With HSE06@PBE, we obtain for InGaN2 in No. 166 (-2% biaxial strain in the (0001) plane) a calculated smallest direct gap of 1.905 eV. In experiments on In0.5Ga0.5N (alloy, wurtzite, P63mc), the band gap is 1.75 eV (film, 295 K, optical absorption).
With DFT (r2SCAN), we obtain for zinc-blende aluminium phosphide (at 0.5 GPa) a calculated smallest direct gap of 3.810 eV. When AlP (F-43m) at ambient pressure is measured, the smallest direct gap is 3.56 eV (300 K).
With hybrid DFT (HSE06), we obtain for cubic cerium dioxide (at 6 GPa) a calculated smallest direct gap of 3.872 eV. In experiments on CeO2 (cubic fluorite, Fm-3m) at ambient pressure, the smallest direct gap is 3.27 eV (powder, UV-vis absorption).
With DFT-PBEsol, we obtain for NaPCO in No. 160 a calculated smallest direct gap of 3.116 eV.
With DFT-PBEsol, we obtain for perovskite barium tin oxide (at 10 GPa) a calculated smallest direct gap of 1.979 eV. In experiments on BaSnO3 (cubic perovskite, Pm-3m) at ambient pressure, the smallest direct gap is 3.1 eV (single crystal, optical transmission).
With HSE06@PBE, we obtain for antifluorite potassium selenide a calculated smallest direct gap of 3.154 eV.
Calculations on aluminum antimonide (AlSb) (at 2 GPa) with GW (G0W0@PBE) yield a calculated smallest direct gap of 2.641 eV. As measured, AlSb (F-43m) at ambient pressure has a smallest direct gap of 2.3 eV.
Calculations on B3 beryllium telluride (-1.6% biaxial strain in the (001) plane) with PW91+SOC yield a calculated smallest direct gap of 3.237 eV. Experimentally, unstrained BeTe (F-43m) has a smallest direct gap of 4.1 eV (298 K).
With hybrid DFT (HSE06), we obtain for wurtzite zinc sulphide a calculated smallest direct gap of 3.559 eV. Measurements on ZnS (P63mc) find a band gap of 3.91 eV (2H, 2 K, gap at Gamma).
Calculations on cubic Ca3PCl3 (+1.5% biaxial strain in the (001) plane) with r2SCAN+rVV10 yield a calculated smallest direct gap of 2.102 eV.
With hybrid DFT (HSE06), we obtain for B2NAs in No. 115 (-2% biaxial strain in the (001) plane) a calculated smallest direct gap of 0.737 eV.
Calculations on lithium zirconium nitride (Li2ZrN2) in No. 164 with DFT (r2SCAN) yield a calculated smallest direct gap of 2.792 eV.
With DFT (r2SCAN), we obtain for SnGe4Si in No. 119 a calculated smallest direct gap of 0.173 eV.
Calculations on CdSnSSe in No. 160 (on the lattice of PbSnSSe) with SCAN yield a calculated smallest direct gap of 0.695 eV.
Calculations on galena (lead(II) sulfide) in No. 225 with GW (G0W0@PBE) yield a calculated smallest direct gap of 0.588 eV. In experiments on it, the smallest direct gap is 0.41 eV (rocksalt, 300 K, direct).
Calculations on wurtzite zinc(II) selenide with HSE06@PBE yield a calculated smallest direct gap of 2.356 eV. Measurements on it find a band gap of 2.8 eV (wurtzite, 0 K, direct).
Calculations on SnZrSe4 in I-4 with MS2 yield a calculated smallest direct gap of 1.464 eV.
With DFT-PBEsol, we obtain for geikielite (MgTiO3) in R-3 (on the lattice of MgGeO3) a calculated smallest direct gap of 3.678 eV. In the lab, unstrained MgTiO3 (geikielite, R-3) shows a band gap of 3.7 eV.
Calculations on alpha-germanium monotelluride with HSE06@PBE yield a calculated smallest direct gap of 0.716 eV.
Calculations on gallium(III) arsenide (GaAs) (at 3 GPa) with hybrid DFT (HSE06) yield a calculated smallest direct gap of 1.752 eV. Experiment gives GaAs (zincblende, F-43m) at ambient pressure a band gap of 1.42 eV (297 K, earlier measurement quoted from literature).
With DFT (r2SCAN), we obtain for indium(I) chloride (InCl) in No. 225 a calculated smallest direct gap of 1.598 eV.
With DFT-PBEsol, we obtain for rock-salt zinc(II) oxide in No. 225 a calculated smallest direct gap of 2.216 eV. Experimentally, ZnO (P63mc) has a band gap of 3.2 eV (bulk).
With hybrid DFT (HSE06), we obtain for GaBAs2 in No. 115 (+1.2% biaxial strain in the (001) plane) a calculated smallest direct gap of 1.399 eV.
With PBE0@PBE, we obtain for InAl2BN4 in No. 111 (+2% uniaxial strain along [001], other dimensions held) a calculated smallest direct gap of 3.882 eV.